alpha-NaFeO2-type KBiSe₂ (structure from r2SCAN with the rVV10 vdW correction) was studied in r²SCAN+rVV10's gap plus its shift to 300 K, by r²SCAN's harmonic phonons, and in part a learned potential's expansion of a structure that it relaxed and DFT didn't, where its calculated band-gap energy equals 1.19 eV. Experimentally, it has a band gap of 1.09 eV (powder, diffuse reflectance).
Within HISS, Pb2MnO4 (P-421c) (on the r2SCAN+U structure) is found to have a calculated band-gap energy of 2.86 eV.
Within B3LYP, CaTaO₂N (calcium tantalum oxynitride) (Pmc2₁) is found to have a calculated band-gap energy of 3.28 eV. As measured, CaTaO2N (orthorhombic perovskite, Pnma) has a band gap of 2.4 eV (powder, diffuse reflectance).
CsTa₃O₆(SeO₃)₂ (P3̄m1) was studied in DFT (PBE), where its calculated band-gap energy equals 2.63 eV.
rock-salt rubidium iodide (Fm3̄m) (structure from r2SCAN with the rVV10 vdW correction) was studied in HSE06 with spin-orbit coupling, where its calculated band-gap energy equals 4.59 eV. In the lab, RbI (Fm-3m) shows a band gap of 6.15 eV (NaCl structure).
Within HSE06 with spin-orbit coupling, Cs₂ZnGe₃Se₈ (P2₁2₁2₁) (structure from r2SCAN with the rVV10 vdW correction) is found to have a calculated band-gap energy of 2.26 eV. Experiment gives it a band gap of 2.31 eV (orthorhombic).
zero-dimensional perovskite tetracesium lead hexabromide (structure from r2SCAN with the rVV10 vdW correction) was studied in G₀W₀@r²SCAN, plus r²SCAN's shift by spin-orbit coupling, where its calculated band-gap energy equals 5.40 eV. As measured, it has an optical gap of 3.94 eV (single crystal, 295 K, optical absorption).
Within B3LYP, Li(H2SeO3)(HSeO3) (Pc) (remark: it relaxed far from the starting structure) is found to have a calculated band-gap energy of 6.27 eV. Measurements on it find an optical gap of 4.9 eV (single crystal, 298 K, approximate value, optical absorption edge).
Within TASK, Pb₃(B₃O₇)(NO₃) (Pnma) (at the r2SCAN geometry) is found to have a calculated band-gap energy of 4.08 eV.
strontiofluorite (strontium fluoride) was studied in r2SCAN meta-GGA, where its calculated band-gap energy equals 7.60 eV.
Within B3LYP, rock-salt holmium nitride (remark: 4f levels left out) is found to have a calculated band-gap energy of 1.42 eV. Experiment gives HoN (Fm-3m) a smallest direct gap of 1.48 eV (film, optical spectroscopy).
geikielite (magnesium titanate) (at the r2SCAN geometry) was studied in DD-r²SCANH, where its calculated band-gap energy equals 6.18 eV. In experiments on MgTiO3 (R-3), the band gap is 3.7 eV (geikielite).
cubic perovskite potassium zinc fluoride was studied in HSE06 hybrid DFT, where its calculated band-gap energy equals 6.28 eV.
Within QSGW, Rb₂CuVS₄ (Fddd) (structure from r2SCAN with the rVV10 vdW correction) is found to have a calculated band-gap energy of 2.83 eV.
Within B3LYP, NiPS₃ (nickel phosphorus trisulfide) (C2/m) (structure from r2SCAN with the rVV10 vdW correction) is found to have a calculated band-gap energy of 3.00 eV. In the lab, NiPS3 (C2/m) shows a band gap of 1.6 eV (monoclinic, approximate).
Within HSE06 hybrid DFT, half-Heusler MnNiSb (F-43m) (on the r2SCAN structure) is found to have a calculated band-gap energy of 0.00 eV. Measurements on it find a band gap of 0 eV (C1_b half-Heusler, metallic, no gap).
Sr₂ZnSn₂OS₆ (P4̄2₁m) was studied in DFT (PBEsol), where its calculated band-gap energy equals 1.88 eV. When it is measured, the band gap is 3.52 eV.
Li₂In₂GeSe₆ (Cc) was studied in r²SCANh, where its calculated band-gap energy equals 2.25 eV. In experiments on Li2In2GeSe6 (Cc), the band gap is 2.3 eV (powder).
KFeO₂ (potassium ferrite) (Pbca) was studied in RPBE, where its calculated band-gap energy equals 1.86 eV.
Within HISS, Pb₂Nb₂O₃(SeO₃)₄ (C2/c) (at the r2SCAN geometry) is found to have a calculated band-gap energy of 4.35 eV. In the lab, Pb2Nb2O3(SeO3)4 (monoclinic) shows a band gap of 3.15 eV.
Within HSE06 with spin-orbit coupling, Pb₃Bi(PO₄)₃ (Cc) (at the r2SCAN geometry) is found to have a calculated band-gap energy of 4.18 eV.
claudetite (arsenic trioxide) was studied in RPBE (remark: it relaxed far from the starting structure), where its calculated band-gap energy equals 4.28 eV. When it is measured, the band gap is 4.0 eV (monoclinic).
Within mTASK, RbPb₂Br₅ (I4/mcm) (structure from r2SCAN with the rVV10 vdW correction) is found to have a calculated band-gap energy of 4.65 eV. When it is measured, the optical gap is 3.36 eV (tetragonal (NH4)Pb2Br5 type, powder, 300 K, diffuse reflectance UV-Vis).
Within G₀W₀@r²SCAN, Na₃Sn₂ClF₆ (R3̄c) (at the r2SCAN geometry) is found to have a calculated band-gap energy of 5.77 eV. In the lab, it shows an optical gap of 3.88 eV (UV-vis-NIR diffuse reflectance edge).
K₃B₆O₁₀Br (R3m) was studied in revPBE+D3, where its calculated band-gap energy equals 5.50 eV.
tetragonal platinum(II) sulfide (at the r2SCAN geometry) was studied in DD-RSH-CAM with spin-orbit coupling, where its calculated band-gap energy equals 1.48 eV. In the lab, it shows an optical gap of 1.4 eV (at an unstated temperature, by diffuse reflectance).
perovskite barium zirconium sulfide (Pnma) (structure from r2SCAN with the rVV10 vdW correction) was studied in DD-r²SCANH with spin-orbit coupling, where its calculated band-gap energy equals 1.93 eV. Experiment gives it a band gap of 1.78 eV (powder, diffuse reflectance).
Within B3LYP, orthorhombic zinc silicon nitride (at the r2SCAN geometry) is found to have a calculated band-gap energy of 5.33 eV.
LiEuPSe₄ (Ama2) (structure from r2SCAN with the rVV10 vdW correction) was studied in r²SCAN0, where its calculated band-gap energy equals 2.36 eV. As measured, it has an optical gap of 2.0 eV (at an unstated temperature).
alpha-CoI2 (P-3m1) was studied in r2SCAN meta-GGA, where its calculated band-gap energy equals 1.03 eV.
Within HSE06 hybrid DFT, P-phase sodium niobate is found to have a calculated band-gap energy of 3.90 eV. Experiment gives NaNbO3 (Pbcm) a band gap of 3.26 eV.
filled skutterudite CeFe₄P₁₂ (Im3̄) (at the r2SCAN geometry) was studied in DD-r²SCANH with spin-orbit coupling, where its calculated band-gap energy equals 0.73 eV. When it is measured, the band gap is 0.13 eV (filled skutterudite, single crystal, fit to activated behaviour).